Calculated properties

| Formula | Space group | measured | Functional | Remark | V/N [Å³ per atom] |
|---|---|---|---|---|---|
| ZrO2 | P42/nmc | volume = 11.16 Å³/atom (diffraction) | rigid-ion Morse (force field) | doubtful: this method may have relaxed the cell to another structure than the given one | 11.0 |
| Nb2SnWS4Se4 | Pmm2 | - | PBE+D3(BJ) | - | 20.5 |
| Mg6ZnCdS8 | P-1 | - | r²SCAN | - | 17.8 |
| Sc3GaBAlN6 | Cm | - | MACE-MPA-0 (machine-learned potential) | - | 11.7 |
| MgCdIn4S8 | F-43m | - | r²SCAN | - | 22.9 |
| PbHfO3 | P4mm | PbHfO3 (Pbam): volume = 13.97 Å³/atom (diffraction) | SevenNet-0 (machine-learned potential) | - | 14.6 |
| ferroelectric LiNbO3 | R3c | volume = 10.62 Å³/atom (diffraction) | MACE-MPA-0 (machine-learned potential) | - | 11.2 |
| SiC | Cm | SiC (24-layer polytype, R3m): volume = 10.37 Å³/atom (diffraction) | Tersoff (force field) | - | 10.6 |
| YNi2Rh3 | Cmmm | - | SevenNet-l3i5 (machine-learned potential) | - | 16.0 |
| AlInGa4P4As2 | Cm | - | PET-MAD-S 1.6 (machine-learned potential) | - | 21.9 |
| ordered Mg0.25Cd0.75O | Pm-3m | - | PBE | - | 12.9 |
| MoSi2-type FeAl2 | - | - | MACE-MPA-0 (machine-learned potential) | - | 12.4 |